First-principles data

Within Boltzmann equation in PET-MAD, on a structure that the potential relaxed and DFT didn't, CaI2 [Pbca, orthorhombic] (temperature: 300) is found to have a relative coherence contribution to the lattice thermal conductivity at 300 K (BTE, machine-learned potential) of 26 %, a MLIP-BTE ratio of four-phonon to total scattering for heat-conducting modes at T = 300 K of 20 % and a phonon MFP at 50% of cumulative κL at 300 K from the Boltzmann transport equation with an MLIP of 9.4 nm.
CaBe2P2 [P-3m1, trigonal] was studied in DFT (r2SCAN), where its E_f equals -0.86 eV per atom.
Experiment gives ThOS (P4/nmm) a band gap of 2.22 eV (single crystal, single-crystal optical absorption). ThOS [P4/nmm, tetragonal] was studied in hybrid DFT (HSE06), where its calculated direct gap Eg^dir equals 2.02 eV.
Within r2SCAN+rVV10, TaO2 [C2221] is found to have a total magnetic moment per atom of 0.00 μB per atom.
Lu3Mg3RhPd2 [P-62m, hexagonal] (wavelength: 633, thickness: 10) was studied in DFT (PBE), where its minimum plasma energy over polarizations equals 3.01 eV.
Within r2SCAN+rVV10, LaI [R-3m] is found to have a crystal density of 6.66 g/cc, a formation energy with respect to competing phases of 81 meV atom⁻¹, a cohesive energy (E_coh) of 4.05 eV per atom and a DOS at the Fermi level of 0.61 per eV per atom.
Within DFT (r2SCAN), YRhGe2 [Immm, orthorhombic] is found to have a signed spin polarisation of the current (majority +, minority −) of 0.0 %, a smallest principal plasma frequency of 1.88 eV, a largest principal plasma frequency of 4.79 eV, a ρ × λ of 27.2 10⁻¹⁶ Ω m², a ρ × λ (best axis) of 12.7 10⁻¹⁶ Ω m² and a product of bulk resistivity and mean free path along the least favourable axis of 70.5 10⁻¹⁶ Ω m².
AgHg3SbO6 [R-3c] was studied in DFT (r2SCAN), where its calculated direct gap Eg^dir equals 1.19 eV.